Computed values

[HSE06+D3] Ar in No. 223: computed direct gap Eg,dir = 9.958 eV [observed: Ar (Fm-3m): band gap = 14.2 eV (exciton series limit in absorption and reflection)]
[WC] tetragonal scheelite BiVO4 in I41/a: computed direct gap Eg,dir = 2.142 eV
[HSE06] K4TeSe in P4/mmm: computed direct gap Eg,dir = 2.863 eV
[HSE06+D3(BJ)] 2H-SnS2 in No. 164, -0.8% uniaxial strain along [11-20]: computed direct gap Eg,dir = 2.783 eV [observed: unstrained SnS2 (P-3m1): smallest direct gap = 2.88 eV (optical measurement)]
[GFN1-xTB (tight binding)] GeSi8C in No. 160 (remark: doubtful: the gap is so narrow that the bands may be crossed or inverted): computed direct gap Eg,dir = 0.118 eV
[PBE0] tetragonal AgGaS2: computed direct gap Eg,dir = 2.925 eV [observed: band gap = 2.7 eV (300 K, thermal gap)]
[HISS] Cd2Zn2STe3 in No. 156: computed direct gap Eg,dir = 1.218 eV
[WC] zinc-blende InP, +0.8% uniaxial strain along [110]: computed direct gap Eg,dir = 0.407 eV [observed: unstrained InP (cubic (-43m), F-43m): band gap = 1.35 eV]
[HSE06] Cs3AuBr2 in No. 139, on the lattice of Cs3AuI2: computed direct gap Eg,dir = 3.397 eV
[optB88-vdW] HfSnO4 in No. 15, +0.75% biaxial strain in the (100) plane: computed direct gap Eg,dir = 3.271 eV
[PBE0] In2Ga3P4Sb in No. 160, +1.6% biaxial strain in the (0001) plane: computed direct gap Eg,dir = 0.948 eV, E(ε) − E(0) = 5.832 meV per atom, direction-averaged in-plane stress σip (positive for tension) = 2.381 GPa
[HSE12s] Zr3GeO8 in No. 121, -2% biaxial strain in the (110) plane: computed direct gap Eg,dir = 6.053 eV
[r2SCANh] ordered Ge0.5Si0.5C in No. 187, at 6 GPa: computed direct gap Eg,dir = 2.272 eV
[HSE06] Ag2HgGeS3Te in Cm, +3% biaxial strain in the (001) plane: computed direct gap Eg,dir = 0.818 eV, E(ε) − E(0) = 6.596 meV per atom, direction-averaged in-plane stress σip (positive for tension) = 1.400 GPa
[HSE06] PdPtSe2 in No. 47, on the lattice of PdPtS2 (remark: doubtful): computed direct gap Eg,dir = 1.260 eV
[revTPSS] In2BAs2Sb in No. 44 (remark: doubtful: the gap is so narrow that the bands may be crossed or inverted): computed direct gap Eg,dir = 0.109 eV